[PBE] Cu4K3Mo4N8Na [I-4m2]: crystallographic density Dx = 4.475 g/cm³, mean nearest-neighbour distance = 2.155 Å, lattice constant a = 7.299 Å, unit-cell parameter c = 12.40 Å, average distance from K to its 6 nearest neighbors = 2.972 Å, average distance from Na to its 6 nearest neighbors = 2.785 Å
[PBEsol] Ag2CoCu2Rh3 [P1]: crystallographic density Dx = 10.91 g/cm³, mean nearest-neighbour distance = 2.541 Å, lattice constant a = 4.596 Å, unit cell dimension b = 5.370 Å, unit-cell parameter c = 5.385 Å, average distance from Co to its 12 nearest neighbors = 2.658 Å
[PBEsol] Sc3AlInN5 [Cm]: crystallographic density Dx = 5.263 g/cm³, mean nearest-neighbour distance = 2.158 Å, lattice constant a = 10.32 Å, unit cell dimension b = 3.150 Å, unit-cell parameter c = 7.709 Å, lattice parameter β (conventional cell) = 119.2 deg
[r2SCAN] Hg5ZnSe3Te3 [Cm]: crystallographic density Dx = 7.447 g/cm³, mean nearest-neighbour distance = 2.671 Å, lattice constant a = 16.59 Å, unit cell dimension b = 4.453 Å, unit-cell parameter c = 10.59 Å, lattice parameter β (conventional cell) = 105.7 deg
[PBE] Cl4H8LiNa3O4 [C2/m]: crystallographic density Dx = 1.740 g/cm³, mean nearest-neighbour distance = 1.491 Å, lattice constant a = 8.317 Å, unit cell dimension b = 8.017 Å, unit-cell parameter c = 8.293 Å, lattice parameter β (conventional cell) = 90.11 deg
[PBE] Ca2O6SnTi [I4/m]: crystallographic density Dx = 4.665 g/cm³, mean nearest-neighbour distance = 2.073 Å, lattice constant a = 5.523 Å, unit-cell parameter c = 8.000 Å, average distance from Ti to its 6 nearest neighbors = 1.968 Å, average distance from Sn to its 6 nearest neighbors = 2.058 Å
[PBE+D3(BJ)] BiSbTe3 [P2/m]: crystallographic density Dx = 7.166 g/cm³, mean nearest-neighbour distance = 3.047 Å, lattice constant a = 7.503 Å, unit cell dimension b = 4.315 Å, unit-cell parameter c = 10.50 Å, lattice parameter β (conventional cell) = 103.3 deg
[PBEsol] h-NSc: crystallographic density Dx = 3.709 g/cm³, mean nearest-neighbour distance = 2.134 Å, average distance from Sc to its 4 nearest neighbors = 2.158 Å; vs observed: NSc (NaCl type, Fm-3m): density 4.34 g/cm³ (298 K)
[PBEsol] CsRb3IrCuC4 [P3m1]: crystallographic density Dx = 4.404 g/cm³, mean nearest-neighbour distance = 2.170 Å, lattice constant a = 5.463 Å, unit-cell parameter c = 10.11 Å, average distance from Rb to its 12 nearest neighbors = 3.521 Å, average distance from Cs to its 12 nearest neighbors = 3.505 Å
[PBE] TaTi3 [Fm-3m]: crystallographic density Dx = 7.750 g/cm³, mean nearest-neighbour distance = 2.827 Å, lattice constant a = 6.528 Å, average distance from Ta to its 8 nearest neighbors = 2.827 Å, average distance from Ti to its 8 nearest neighbors = 2.827 Å
[PBEsol] Ti2TaNbMo2Si12 [C2]: crystallographic density Dx = 6.010 g/cm³, mean nearest-neighbour distance = 2.530 Å, lattice constant a = 9.374 Å, unit cell dimension b = 12.99 Å, unit-cell parameter c = 4.708 Å, lattice parameter β (conventional cell) = 120.0 deg
[PBE+D3(BJ)] Br4Cl4HfZr [P2]: crystallographic density Dx = 4.040 g/cm³, mean nearest-neighbour distance = 2.465 Å, lattice constant a = 6.335 Å, unit cell dimension b = 7.656 Å, unit-cell parameter c = 6.432 Å, lattice parameter β (conventional cell) = 105.6 deg
[PBEsol] Cd4Hg2S5Se [P3m1]: crystallographic density Dx = 5.925 g/cm³, mean nearest-neighbour distance = 2.537 Å, lattice constant a = 4.161 Å, unit-cell parameter c = 20.37 Å, average distance from S to its 4 nearest neighbors = 2.536 Å, average distance from Se to its 4 nearest neighbors = 2.607 Å
[PBE] InN6Sc3Y2 [Pm]: crystallographic density Dx = 4.707 g/cm³, mean nearest-neighbour distance = 2.164 Å, lattice constant a = 6.625 Å, unit cell dimension b = 4.722 Å, unit-cell parameter c = 6.641 Å, lattice parameter β (conventional cell) = 119.7 deg
[PBEsol] ordered Sn0.5Si0.5O2 [Pnc2]: crystallographic density Dx = 5.951 g/cm³, mean nearest-neighbour distance = 1.793 Å, lattice constant a = 4.872 Å, unit cell dimension b = 4.470 Å, unit-cell parameter c = 5.402 Å, average distance from Sn to its 6 nearest neighbors = 2.047 Å
[PBEsol] cubic vacancy-ordered double perovskite I6Rb2Sn: crystallographic density Dx = 4.644 g/cm³, mean nearest-neighbour distance = 3.129 Å, lattice constant a = 11.46 Å, average distance from Rb to its 12 nearest neighbors = 4.050 Å; vs observed: a = 11.6 Å (K2PtCl6 type)
[r2SCAN] Al2GaInP4 [Pm]: crystallographic density Dx = 3.469 g/cm³, mean nearest-neighbour distance = 2.384 Å, lattice constant a = 6.476 Å, unit cell dimension b = 3.931 Å, unit-cell parameter c = 6.814 Å, lattice parameter β (conventional cell) = 90.10 deg
[r2SCAN] CNbTa [P31m]: crystallographic density Dx = 11.36 g/cm³, mean nearest-neighbour distance = 2.182 Å, lattice constant a = 5.420 Å, unit-cell parameter c = 4.929 Å, average distance from C to its 6 nearest neighbors = 2.189 Å
[PBE+D3(BJ)] Bi2SSe2 [P2/m]: crystallographic density Dx = 7.374 g/cm³, mean nearest-neighbour distance = 2.827 Å, lattice constant a = 7.099 Å, unit cell dimension b = 4.103 Å, unit-cell parameter c = 9.677 Å, lattice parameter β (conventional cell) = 103.8 deg
[r2SCAN] Ba3Ge7Pb2 [C2/m]: crystallographic density Dx = 6.713 g/cm³, mean nearest-neighbour distance = 2.932 Å, lattice constant a = 11.95 Å, unit cell dimension b = 7.055 Å, unit-cell parameter c = 8.781 Å, lattice parameter β (conventional cell) = 116.9 deg
[PBEsol] AsLi4P3Zn4 [P-43m]: crystallographic density Dx = 4.044 g/cm³, mean nearest-neighbour distance = 2.471 Å, lattice constant a = 5.725 Å, average distance from P to its 8 nearest neighbors = 2.469 Å, average distance from As to its 8 nearest neighbors = 2.510 Å
[PBE] HfNi2O6Ti [R3]: crystallographic density Dx = 6.725 g/cm³, mean nearest-neighbour distance = 1.978 Å, lattice constant a = 5.204 Å, unit-cell parameter c = 13.89 Å, average distance from Ti to its 6 nearest neighbors = 2.008 Å, average distance from Hf to its 6 nearest neighbors = 2.109 Å
[PBE] Al4As2S3 [P-6m2]: crystallographic density Dx = 3.244 g/cm³, mean nearest-neighbour distance = 2.453 Å, lattice constant a = 7.681 Å, unit-cell parameter c = 3.546 Å, average distance from As to its 3 nearest neighbors = 2.560 Å
[PBE] HfZr3C3N [Amm2]: crystallographic density Dx = 8.193 g/cm³, mean nearest-neighbour distance = 2.326 Å, lattice constant a = 3.301 Å, unit cell dimension b = 9.334 Å, unit-cell parameter c = 6.606 Å, average distance from N to its 6 nearest neighbors = 2.341 Å
[PBE] Mn2ZrSnO6 [R3] (remark: not the ground state): crystallographic density Dx = 5.615 g/cm³, mean nearest-neighbour distance = 2.077 Å, lattice constant a = 5.431 Å, unit-cell parameter c = 14.44 Å, average distance from Zr to its 6 nearest neighbors = 2.124 Å, average distance from Sn to its 6 nearest neighbors = 2.104 Å
[PBE] InGaAlP3 [Cm]: crystallographic density Dx = 3.735 g/cm³, mean nearest-neighbour distance = 2.410 Å, average distance from Ga to its 4 nearest neighbors = 2.398 Å, average distance from In to its 4 nearest neighbors = 2.561 Å
[PBE] In3MgNa8Pb4 [P-6m2]: crystallographic density Dx = 4.725 g/cm³, mean nearest-neighbour distance = 3.212 Å, lattice constant a = 5.263 Å, unit-cell parameter c = 20.24 Å, average distance from Mg to its 3 nearest neighbors = 3.038 Å, average distance from In to its 3 nearest neighbors = 3.124 Å
[PBEsol] thortveitite-type Cd2O7V2: crystallographic density Dx = 4.715 g/cm³, mean nearest-neighbour distance = 1.806 Å, lattice constant a = 6.986 Å, unit cell dimension b = 9.056 Å, unit-cell parameter c = 5.014 Å, lattice parameter β (conventional cell) = 103.0 deg; vs observed: a = 7.088, b = 9.091, c = 4.963 Å (on the paper's own axes)
[PBEsol] ZnNi2O4 [Fd-3m]: crystallographic density Dx = 6.035 g/cm³, mean nearest-neighbour distance = 1.939 Å, lattice constant a = 8.159 Å, average distance from Zn to its 4 nearest neighbors = 1.958 Å
[r2SCAN] HfO8Si2Sn [I-4]: crystallographic density Dx = 6.870 g/cm³, mean nearest-neighbour distance = 1.728 Å, lattice constant a = 4.691 Å, unit-cell parameter c = 10.58 Å, average distance from Si to its 4 nearest neighbors = 1.653 Å
[PBEsol] Cd4ZnSeS4 [Cm]: crystallographic density Dx = 4.992 g/cm³, mean nearest-neighbour distance = 2.454 Å, lattice constant a = 13.53 Å, unit cell dimension b = 4.067 Å, unit-cell parameter c = 10.03 Å, lattice parameter β (conventional cell) = 119.4 deg
[PBE] Cl8Li4MnNa2 [I4/mmm]: crystallographic density Dx = 2.201 g/cm³, mean nearest-neighbour distance = 2.621 Å, lattice constant a = 7.607 Å, unit-cell parameter c = 10.75 Å, average distance from Na to its 6 nearest neighbors = 2.692 Å, average distance from Li to its 6 nearest neighbors = 2.691 Å